Task: estimate the r2SCAN meta-GGA result for Cu9O10 [P2/m].
Answer: average volume per atom 11.6 Å³ per atom

Q: What does r²SCAN+rVV10 give for Ca3GaP3 [No. 62]?
A: The average volume per atom is 22.5 Å³ per atom.

Task: estimate the DFT (PBE) result for CeBe2C2 [Fddd].
Answer: average volume per atom 10.2 Å³ per atom

Q: What does r2SCAN meta-GGA give for ordered MnGa0.8Al0.2 [No. 123]?
A: The average volume per atom is 14.1 Å³ per atom.

Q: What does r2SCAN meta-GGA give for ordered Rb0.5K0.5C [No. 62]?
A: The average volume per atom is 25.3 Å³ per atom.

Task: estimate the r2SCAN meta-GGA result for Au2Al [No. 62].
Answer: average volume per atom 17.0 Å³ per atom

Q: What does r²SCAN+U give for Fe2CrTcO6 [No. 1]?
A: The average volume per atom is 10.4 Å³ per atom.

Task: estimate the r²SCAN+rVV10 result for K2CuFeCl6 [No. 128].
Answer: average volume per atom 22.6 Å³ per atom

Q: What does r2SCAN meta-GGA give for CsRbPtAs2 [No. 63]?
A: The average volume per atom is 33.1 Å³ per atom.

Q: What does r2SCAN meta-GGA give for CsRh3SnS2 [No. 166]?
A: The average volume per atom is 26.0 Å³ per atom.

Task: estimate the r2SCAN meta-GGA result for Tl6Mo2O9 [No. 225] (no spin).
Answer: average volume per atom 21.9 Å³ per atom

Q: What does r2SCAN meta-GGA give for RbScO2 [No. 166]?
A: The average volume per atom is 14.7 Å³ per atom.
Measurements on RbScO2 (P63/mmc) find a volume of 14.63 Å³/atom (diffraction).

Task: estimate the DFT (PBE) result for Li5Cu2C12 [No. 187].
Answer: average volume per atom 10.9 Å³ per atom

Task: estimate the HSEsol result for chalcopyrite AgAlS2 [No. 122].
Answer: average volume per atom 20.7 Å³ per atom
In the lab, it shows a volume of 20.80 Å³/atom (diffraction).

Task: estimate the r²SCAN+D4 result for BiOF [R-3m].
Answer: average volume per atom 15.3 Å³ per atom
As measured, BiOF (P4/nmm) has a volume of 14.66 Å³/atom (diffraction).

Task: estimate the r2SCAN meta-GGA result for Sr2PuRuO6 [No. 87].
Answer: average volume per atom 13.9 Å³ per atom

Task: estimate the DFT (PBE) result for Pb2S4O6(SO4) [No. 5].
Answer: average volume per atom 17.6 Å³ per atom

Task: estimate the r²SCAN+rVV10 result for NaClO4·H2O [C2/c].
Answer: average volume per atom 11.7 Å³ per atom

Q: What does r²SCAN+U give for NaFeAlF7 [No. 74]?
A: The average volume per atom is 13.6 Å³ per atom.

Task: estimate the r²SCAN+rVV10 result for U3NbSb5 [No. 193].
Answer: average volume per atom 25.2 Å³ per atom

Task: estimate the r2SCAN meta-GGA result for LaAuSn [No. 187] (no spin).
Answer: average volume per atom 26.7 Å³ per atom

Task: estimate the DFT (PBE) result for ScZrCoNi [No. 216].
Answer: average volume per atom 16.0 Å³ per atom

Q: What does r2SCAN meta-GGA give for CsV4Sb12 [No. 204]?
A: The average volume per atom is 27.1 Å³ per atom.

Q: What does r2SCAN meta-GGA give for Ti2VMnAs2 [P-4m2]?
A: The average volume per atom is 14.8 Å³ per atom.

Task: estimate the r2SCAN meta-GGA result for C36 ScFe2 [P63/mmc].
Answer: average volume per atom 14.6 Å³ per atom
In the lab, ScFe2 (Fd-3m) shows a volume of 14.53 Å³/atom (diffraction).

Q: What does r2SCAN meta-GGA give for BaV2O6 [No. 227]?
A: The average volume per atom is 12.9 Å³ per atom.

Task: estimate the DFT (PBE) result for KIr4B4 [P42/n].
Answer: average volume per atom 13.1 Å³ per atom

Q: What does HSE06 hybrid DFT give for LiTl2AuF6 [No. 139]?
A: The average volume per atom is 16.4 Å³ per atom.

Task: estimate the r²SCAN+rVV10 result for CsKTa2S6 [No. 156].
Answer: average volume per atom 26.3 Å³ per atom

Q: What does r²SCAN+U give for AgNiFeF6 [No. 102]?
A: The average volume per atom is 12.9 Å³ per atom.

Task: estimate the r2SCAN meta-GGA result for V2SiB2 [No. 194].
Answer: average volume per atom 10.3 Å³ per atom

Task: estimate the r²SCAN+rVV10 result for Mn2ScO5(OH) [No. 8].
Answer: average volume per atom 9.3 Å³ per atom